Crystal, Symmetry, System, measured, Theory, Remark, Result
MgGeO2, "P4/nmm, no. 129", -, -, vdW-DF-cx, -, hole mass (harmonic mean over directions) 1.233 m_e
La2Ag4TlCd, "P4/mmm, no. 123", +1.8% shear strain between [001] and [110], -, PBE, -, density of states within about 0.2 eV of the Fermi level 0.709 states/eV per atom; energy relative to the unstrained cell 0.395 meV/atom; shear stress 0.260 GPa
Mo3WTe8, "Imm2, no. 44", -, -, SCAN, doubtful, mean electron mass 0.50 m_e
Ru3RhCo2Al6, "Cm, no. 8", -3.6% biaxial strain in the (001) plane, -, TPSS, doubtful, density of states within about 0.4 eV of the Fermi level 0.414 states/eV per atom
Ti2SiGe, "P-6m2, no. 187", -2.4% biaxial strain in the (0001) plane, -, r2SCAN, -, "mean Fermi velocity 3.730 10⁵ m/s; energy relative to the unstrained cell 9.337 meV/atom; mean in-plane stress, positive in tension -3.432 GPa"
HfZr3O8, "P-4m2, no. 115", +1% biaxial strain in the (001) plane, -, PBEsol, -, volume 11 Å³/atom
monoclinic BaBiO3, "C2/m, no. 12", "+2.4% biaxial strain in the (010) plane, other dimensions held", -, MACE-MPA-0 (machine-learned potential), -, "energy relative to the unstrained cell 15.07 meV/atom; mean in-plane stress, positive in tension 5.565 GPa"
CsCl-type CsBr, "Pm-3m, no. 221", -, band gap 7.3 eV, HSE06, -, calculated smallest direct gap 5.687 eV
Hf3Nb2C5, R-3m, at 10 GPa, -, PBEsol, -, density of states within about 0.2 eV of the Fermi level 0.283 states/eV per atom
Sc3Y2N5, "I4/mmm, no. 139", -, -, PET-OMAD-S (machine-learned potential), -, energy of formation -2.0 eV/atom
CdMnTe2, "Cm, no. 8", +0.75% uniaxial strain along [010], -, PBEsol, doubtful, hole mass (harmonic mean over directions) 0.376 m_e
Rb2P3, "Fmmm, no. 69", -, -, PBE, -, energy of formation -0.5 eV/atom
infinite-layer CaCoO2, "P4/mmm, no. 123", -, -, PW91, -, volume 12 Å³/atom
HfNbTiO6, "Imm2, no. 44", -, -, PBE, -, largest spin moment on one atom 0.404 μB
Y3Sc2AlN6, P3m1, -, -, PET-OMAD-S (machine-learned potential), -, lowest optical phonon at the zone centre (negative if imaginary) 86.49 cm⁻¹
SnBiBr, "P3m1, no. 156", -, -, PBE+D3(BJ), doubtful, density of states within about 0.2 eV of the Fermi level 0.441 states/eV per atom
alpha-quartz SiO2, -, at 1.5 GPa, "SiO2 (amorphous): electron mass 0.5 m_e (film, tunnelling effective mass, thermally grown thin oxide, Fowler-Nordheim tunnelling)", r2SCAN, -, mean electron mass 0.49 m_e
SrAl2ZrO6, "I-42m, no. 121", at 2.5 GPa, -, PBEsol, -, hole mass (harmonic mean over directions) 0.969 m_e
Nb2Ti3N5, "I4/mmm, no. 139", "+3% uniaxial strain along [100], other dimensions held", -, PBEsol, -, "density of states within about 0.2 eV of the Fermi level 0.460 states/eV per atom; energy relative to the unstrained cell 14.09 meV/atom; uniaxial stress, positive in tension 14.83 GPa"
MgZnO2, "P-4m2, no. 115", -, -, PBE, -, volume 12 Å³/atom
AsTaF8, "Cmmm, no. 65", -, -, PBE0@PBE, -, calculated band gap 5.0 eV
SnSi11, "Cm, no. 8", -1.5% uniaxial strain along [001], -, GFN1-xTB (tight binding), -, volume 22 Å³/atom
Zr2OsCu, P4/mmm, +1.6% uniaxial strain along [110], -, r2SCAN, doubtful: the differences between the cells may be largely numerical noise or rounding, density of states within about 0.2 eV of the Fermi level 0.750 states/eV per atom; mean Fermi velocity 3.396 10⁵ m/s
Co3NiCu, "R3m, no. 160", +1.6% uniaxial strain along [0001], -, PBEsol, doubtful, "uniaxial stress, positive in tension 5.567 GPa"
layered LiCoO2, "R-3m, no. 166", -0.5% biaxial strain in the (11-20) plane, "unstrained LiCoO2 (layered rhombohedral, R-3m): a = 2.817, c = 14.045 Å; unstrained LiCoO2 (layered, R-3m): density 5.1 g/cm³ (theoretical density)", PBEsol, -, lattice constant c 13.73 Å; density 5.187 g/cm³; mean distance to the nearest neighbour 1.944 Å; shortest distance from Co to its first shell of neighbours 1.903 Å; longest distance from Co to its first shell of neighbours 1.907 Å; strain normal to the (11-20) plane 0.265 %
HfTiS2Se2, -, "sheet, +1.5% uniaxial strain along a shortest lattice vector", -, SCAN, -, electron affinity 5.4 eV
BaSrRu2O6, P4/mmm, -4.5% biaxial strain in the (001) plane, -, WC, doubtful, spin polarisation near the Fermi level 20.50 %; largest spin moment on one atom 0.480 μB
Cs2RbTaO8, "I-42m, no. 121", +3% biaxial strain in the (001) plane, -, LDA, doubtful, hole mass (harmonic mean over directions) 5.064 m_e
YLuSc8Ga2N12, "C2/m, no. 12", -, -, r2SCAN, -, hole mass (harmonic mean over directions) 0.355 m_e
Ge9Si, I-4m2, "+2.4% biaxial strain in the (001) plane, other dimensions held", -, HSE06, -, calculated smallest direct gap 0.447 eV
TiSi, Cmmm, +1.5% biaxial strain in the (001) plane, -, r2SCAN, without LO-TO splitting, top optical phonon 362 cm-1
B2 NiAl, -, +0.75% biaxial strain in the (111) plane, "unstrained NiAl (B2, Pm-3m): a = 2.88 Å (kappa-iii precipitate in cast nickel-aluminium bronze); unstrained NiAl (Pm-3m): density 5850 kg/m³, or 5.85 g/cm³", PBE, -, lattice constant a 2.903 Å; density 5.816 g/cm³; mean distance to the nearest neighbour 2.496 Å; shortest distance from Ni to its first shell of neighbours 2.496 Å; longest distance from Ni to its first shell of neighbours 2.520 Å; strain normal to the (111) plane -0.355 %